Computed values

1. ZnSi2S (R3m), temperature: 300: Boltzmann equation in PET-MAD, on a structure that the potential relaxed and DFT didn't mean phonon thermal conductivity κph at 300 K from the Peierls-Boltzmann equation with a learned interatomic potential 22.86 W/(m K), BTE-calculated κ_latt in the direction of easiest heat flow at 300 K (ML interatomic potential) 24.67 W/(m K), MLIP-BTE phonon thermal conductivity at 300 K, minimised over all directions 19.25 W/(m K), MLIP-based Boltzmann-transport lattice thermal conductivity anisotropy (highest/lowest direction) at 300 K 1.28, average isotopically pure lattice thermal conductivity at 300 K (BTE, machine-learning potential) 24.15 W/(m K), mean frequency-normalised phonon linewidth at 300 K from MLIP-based Boltzmann transport 0.79 %
2. Cu1 Ir1 Li1 Rh1 Sn2 Zr2 (R3m): perturbation theory (r2SCAN) high-frequency dielectric constant used as input to AMSET 21.7
3. InGeS (R-3m): r2SCAN+rVV10 E_form -0.46 eV per atom
4. Mo1 Se6 Te2 W3 (R3m), temperature: 300: r2SCAN+rVV10 lattice thermal conductivity along the c axis at 300 K (BTE, r2SCAN) 2.04 W/(m K)
5. Al2 O5 Si1 (Cmcm), carriers: holes: a model fitted to full electron-phonon transport (PBEsol, on bands fitted to HSE06's) maximum p-type power factor (direction-averaged, from a model fitted to full matrix elements) 6.2 μW/(cm K²)
6. K2 N4 O3 (Amm2): HSE06 calculated Eg^dir 2.22 eV
7. Sr4SnBi4 (P-43n): r2SCAN+rVV10 atomic volume 38.1 Å3/atom
8. aluminium diboride (P6/mmm): r2SCAN signed spin polarisation of the current (majority +, minority −) 0.00 %, smallest unscreened plasma frequency for any polarisation direction 8.41 eV, max. eigenvalue of the ωp tensor 10.52 eV, ρλ figure of merit 9.2 10⁻¹⁶ Ω m², best-axis resistivity scaling figure of merit ρ0 × λ 6.7 10⁻¹⁶ Ω m², ρλ along the worst axis 11.2 10⁻¹⁶ Ω m²
9. I4 Na2 Zn1 (Pnma), window: 120 400: r2SCAN+rVV10 Raman shift of the strongest line from 120 to 400 cm⁻¹ 123 cm⁻¹, scattering efficiency S of the strongest band at Raman shifts from 120 to 400 cm⁻¹ 191.8 10⁻⁹ per cm and steradian, combined scattering efficiency of all Raman peaks from 120 to 400 cm⁻¹ (longitudinal optical phonons omitted) 236.0 10⁻⁹ per cm and steradian, area of the most intense Raman band in the 120–400 cm⁻¹ range as a percentage of the full-spectrum area 34 %, ω_max(Γ) without LO-TO splitting 194 cm⁻¹
10. Al1 Se3 Tl1 (Cc): an optimally tuned hybrid (PBE-based) tuned fraction of short-range exact exchange 30.0 %, spread of the Wannier function used for tuning 2.59 Å²
11. Mo2TcGe (P42/mmc), (102) surface: PBEsol electron work function 4.52 eV
12. Al2 Ni1 Zr1 (Cmcm), (021) slab, spin-paired calculation: r2SCAN+rVV10 γ_surf 2.13 J/m²
13. C3 Nb1 Ti2 (P6_3/mmc): r2SCAN calculated density 5.92 g/cc, atomization energy per atom 7.29 eV per atom, N(EF) 0.388 per eV per atom
14. Ag3 Sc1 (I4/mmm), wavelength: 633, thickness: 10: r2SCAN, for the best-conducting or the mean polarisation (remark: above a zero of ε1 at 2.42 eV that is too damped to count) lowest plasmon energy (best-conducting or mean polarization) 9.56 eV
15. zircon-type YAsO4 (I41/amd): r2SCAN K0 140 GPa; vs measured: bulk modulus = 142 GPa (zircon, powder, 300 K, high-pressure XRD)
16. Ge1 In2 N4 Zn1 (I-42m): r2SCAN E_form -0.17 eV per atom
17. Cu2TaNbO6 (C2): r2SCAN+U with the gap of HSE06, with independent particles optical constant k of the film at 193 nm 1.12, n (film, λ = 193 nm) 2.18
18. La1 Mg3 (Fm-3m): r2SCAN atomic volume 26.4 Å3/atom; vs measured: volume = 26.16 Å³/atom (diffraction)
19. Hg1 Sb8 Zn3 (P2_1): r2SCAN+rVV10 E_form -0.01 eV per atom
20. Cs2 Si1 Te3 (C2/m), (001) slab: r2SCAN+rVV10 γ_surf 0.22 J/m²
21. Ag2Al7 (P-31m), (11-20) surface: r2SCAN γ_surf 0.94 J/m²
22. AgBi3O6 (P21/c), (011) surface: r2SCAN γ_surf 0.41 J/m²
23. Al1 Li1 S4 Si1 (I-4): r2SCAN TDDFT reflectance at 58.4 nm 8.4 %, TDDFT reflectance at 30.4 nm 0.19 %, TD-DFT optical penetration depth δp at λ = 58.4 nm 22.4 nm, TD-DFT optical penetration depth δp at λ = 30.4 nm 393.9 nm, α⁻¹(30.4 nm)/α⁻¹(58.4 nm) 17.6
24. Ag1 Cu3 O2 (I4_132): r2SCAN+U atomic volume 14.2 Å3/atom
25. As4 Ca4 F1 K1 Na4 O16 (P1): r2SCAN, quasi-harmonic to first order average linear CTE at 300 K (r2SCAN) 17.3 ppm/K, mean linear CTE (300–1000 K, r2SCAN) 18.8 ppm/K, thermodynamic Gruneisen parameter γth at T = 300 K from the r2SCAN meta-GGA 1.42, thermal pressure coefficient αK_T at 300 K calculated with r²SCAN 3.40 MPa/K
26. Ag1 Na1 S3 Sn1 (Cc): a learned potential MLIP-relaxed energy of the most stable alternative polymorph from a structure search relative to the MLIP-relaxed crystal -42 meV atom⁻¹
27. In1 Sb1 Te1 (Pnma), temperature: 600, bands: hse06, carriers: electrons, doping: 19: AMSET without the carriers' screening of phonons (r2SCAN's bands fitted to HSE06's, with spin-orbit coupling) polar optical phonon (POP) fraction of intrinsic electron scattering at 600 K 71 %, intrinsic electron–polar-phonon scattering rate at 600 K 48.7 per ps, n-type electrical conductivity from AMSET at a carrier density of 10¹⁹ cm⁻³ and T = 600 K 130 S/cm, thermoelectric power from AMSET for 10¹⁹ electrons/cm³ at 600 K -284 uV/K
28. O8 Ru1 Ti3 (P2/m): r2SCAN+U net magnetic moment μ 0.00 μ_B/atom
29. Ca2 Hf2 N3 O1 (R-3m): a learned potential, on a structure that the potential relaxed and DFT didn't V_MLIP (MLIP-relaxed geometry, not DFT-relaxed) 12.71 Å3/atom, energy of formation ΔEf from a machine-learned interatomic potential at the geometry optimized with that potential rather than DFT -2.034 eV per atom, MLP-predicted formation energy with respect to competing phases for a structure relaxed by the MLP only, without DFT 138 meV atom⁻¹
30. Fe5 O6 (P2_1/c): r2SCAN+U with independent particles and r2SCAN+U's gap, at long wavelengths Δn(ω→0) in the IPA 0.287, static refractive index in the independent-particle approximation 2.52
31. Ag4 As4 Cs1 Ga1 Se12 Sn1 (I-4): r2SCAN+rVV10 net magnetic moment μ 0.00 μ_B/atom
32. GeAsSe (Pnna): r2SCAN+D4 atomic volume 25.9 Å3/atom; vs measured: volume = 24.94 Å³/atom (diffraction)